DFT results

PbBa in No. 63, (001)-plane biaxial strain: -0.8% by rSCAN => N(E) within ~0.2 eV of E_F 0.345 states/eV per atom
Ni2GeSi in Pmm2 by MACE-MPA-0 (machine-learned potential) (remark: doubtful) => lowest Γ-point phonon frequency excluding acoustic modes (imaginary reported as negative) 61.70 1/cm
R8 germanium, +3% biaxial strain in (0001), no Poisson relaxation by PET-OMAD-S (machine-learned potential) => strain energy 15.63 meV per atom, average in-plane normal stress (+ tensile, − compressive) 3.815 GPa
AlGaN2 in P3m1 by DFT (PBE) (remark: without LO-TO splitting) => highest Γ-point phonon frequency 685 1/cm
manganese phosphorus trisulfide in No. 12, uniaxially strained by +1.5% along [010] by rev-vdW-DF2 => largest P–ligand distance in the first coordination shell 2.208 Å, mean ε_trans -0.366 %
Sc₂MgC₂ in No. 187, (0001)-plane biaxial strain: -1% by revTPSS => mean atomic volume 15.5 A^3/atom
CuMnSb in I-4m2, +1% uniaxial strain along [110] by SevenNet-0 (machine-learned potential) (remark: doubtful) => mean atomic volume 19.0 A^3/atom
RuTiSr₂O₆ in No. 87 by HSE06 hybrid DFT => maximum local spin moment 1.498 μ_B
SnAlAg₂ in No. 187 by DFT (PBEsol) => mean atomic volume 20.3 A^3/atom
HfZrS2Se2, sheet, -1% biaxial strain in its plane by MACE-MPA-0 (machine-learned potential) => strain energy 2.024 meV per atom, average in-plane stress (tensile positive) -0.824 N/m
SrAl2SnO6 in I-42m by PBE+U => CBM effective mass 0.32 m_e
Co₄Mn₃CaO₁₂ in No. 204 by PBE+U => mean atomic volume 9.9 A^3/atom
Heusler MnCo₂Ti in No. 225 by DFT (PBE) => mean atomic volume 12.5 A^3/atom
Ga₅In₃N₈ in No. 6, +1.5% biaxial strain in (001), no Poisson relaxation by MACE-MPA-0 (machine-learned potential) => strain energy 5.517 meV per atom, average in-plane normal stress (+ tensile, − compressive) 4.336 GPa
Sn₂CoNa₂O₆ in No. 43 by r2SCAN meta-GGA => magnetic moment per atom 0.27 μB per atom
zinc-blende GaN in F-43m by LAK => ΔE relative to the WZ phase 7.76 meV per atom
Cd2SeS in P-4m2, +0.75% biaxial strain in the (001) plane by DFT (PBEsol) => mean atomic volume 26.6 A^3/atom
Nb₃TaN₄ in No. 12 by r2SCAN meta-GGA => mean atomic volume 10.8 A^3/atom
Hg5SeTe4 in R3m, on the lattice of Cd5SeTe4 by DFT (PBEsol) => average nearest-neighbor distance 2.759 Å, mean distance between the mercury site and the 4 closest atoms 2.778 Å
Hf₄C₃N in No. 166 by MACE-MPA-0 (machine-learned potential) => mean atomic volume 12.3 A^3/atom
δ′-NbN in P63/mmc, +2.4% uniaxial strain along [0001] by r2SCAN meta-GGA => mean atomic volume 10.8 A^3/atom [measured: unstrained NbN (P63/mmc): volume 10.55 Å³/atom (diffraction)]
Mg₂Ag₂CO in No. 160 by DFT (PBEsol) => N(E) within ~0.2 eV of E_F 0.291 states/eV per atom
NiTi₄P in No. 124, +1.5% biaxial strain in (100), no Poisson relaxation by PET-OMat-S (machine-learned potential) => strain energy 6.063 meV per atom, average in-plane normal stress (+ tensile, − compressive) 4.285 GPa
FeAsS in P21/c by optB88-vdW => CBM effective mass 2.83 m_e